Compound & Space group & Case & Method & Remark & Atomic volume [Å^3/atom] & measured \\
\hline
InN & P-6m2 & - & r2SCAN meta-GGA & - & 13.1 & InN (P63mc): volume = 15.39 Å³/atom (diffraction) \\
hexagonal SrHSBr & P63mc, no. 186 & - & DFT (PBEsol) & doubtful: it relaxed to a cell whose proportions differ from the given one's by over 8% & 26.7 & - \\
monoclinic ZrCu2Na2O4 & C2/m, no. 12 & - & DFT (PBEsol) & - & 12.8 & - \\
trigonal SnCSi & P-3m1, no. 164 & - & HSE06 hybrid DFT & - & 17.2 & - \\
rhombohedral InZn3LuO6 & R3m, no. 160 & - & rev-vdW-DF2 & - & 13.3 & - \\
tetragonal BiIn & P4/nmm, no. 129 & - & rVV10 & - & 31.8 & volume = 29.88 Å³/atom (diffraction) \\
hexagonal V2CGa & P63/mmc, no. 194 & - & SevenNet-l3i5 (machine-learned potential) & - & 12.0 & - \\
Cu4SSeTe2 & P3m1 & - & r2SCAN meta-GGA & - & 21.5 & - \\
tetragonal PbHgCuLiTe4 & I-4, no. 82 & - & HSE06 hybrid DFT & - & 32.3 & - \\
tetragonal AgVTi2 & P42/mmc, no. 131 & - & DFT (PBEsol) & - & 15.4 & - \\
TiAu4 & I4/m & +0.8% biaxial strain in the (110) plane & EAM (force field) & - & 17.5 & - \\
monoclinic ordered Si0.5Sn0.5 & Cm, no. 8 & at a pressure of 3 GPa & DFT (PBEsol) & - & 25.4 & - \\
cubic TlLi3 & Fm-3m, no. 225 & - & r2SCAN meta-GGA & - & 18.3 & volume = 18.55 Å³/atom (diffraction) \\
rhombohedral ZrSrN2 & R-3m, no. 166 & - & PET-MAD-S 1.6 (machine-learned potential) & - & 14.5 & - \\
orthorhombic In2Al3NAs4 & Imm2, no. 44 & - & SCAN+rVV10 & - & 21.6 & - \\
tetragonal FePdOTe & P4/nmm, no. 129 & under uniaxial strain of -1% in the [110] direction & r2SCAN meta-GGA & doubtful: it relaxed to a cell whose proportions differ from the given one's by over 8% & 17.0 & - \\
monoclinic Ag2Au & C2/m, no. 12 & -2.25% isotropic strain within the (001) plane & r2SCAN meta-GGA & - & 17.1 & - \\
Mo4Pt & R-3m & - & r2SCAN meta-GGA & - & 15.6 & - \\
rhombohedral Pb3CdS4 & R3m, no. 160 & at a pressure of 0.5 GPa & HSE12 & - & 31.8 & - \\
MgAs2O6 & P-31m & -2.4% uniaxial strain along [11-20] & DFT-LDA & - & 9.9 & - \\
Mo8Si3Ge & P422 & - & DFT (PBEsol) & - & 14.4 & - \\
rhombohedral In2Sc2BN5 & R3m, no. 160 & - & PET-OMat-S (machine-learned potential) & - & 10.9 & - \\
monoclinic NiAsS4 & C2/m, no. 12 & - & rVV10 & - & 18.8 & - \\
triclinic ordered InSe2.5S0.5 & P1, no. 1 & under uniaxial strain of +1% in the [001] direction & DFT-LDA & - & 25.9 & - \\
L21 AlFeCo2 & - & -2% isotropic strain within the (001) plane & HISS & - & 11.4 & - \\
rhombohedral Ba2NI & R-3m, no. 166 & - & PET-OMAD-S (machine-learned potential) & - & 30.7 & - \\
rhombohedral Sn3C & R-3m, no. 166 & - & BEEF-vdW & - & 24.7 & - \\
wurtzite-kesterite ZnCu2SiS4 & - & - & PET-OMat-S (machine-learned potential) & - & 18.4 & ZnCu2SiS4 (Pmn21): volume = 18.26 Å³/atom (296 K, diffraction) \\
trigonal Sn3S5Te & P31m, no. 157 & - & DFT-LDA & - & 23.4 & - \\
orthorhombic NiRuLa & Imma, no. 74 & - & r2SCAN meta-GGA & - & 17.5 & - \\
rhombohedral CuAuBa2 & R3m, no. 160 & under uniaxial strain of -1.2% in the [1-100] direction & PET-OMAD-S (machine-learned potential) & - & 37.7 & - \\
trigonal Ba3As2 & P-3m1, no. 164 & - & r2SCAN0 & - & 38.1 & - \\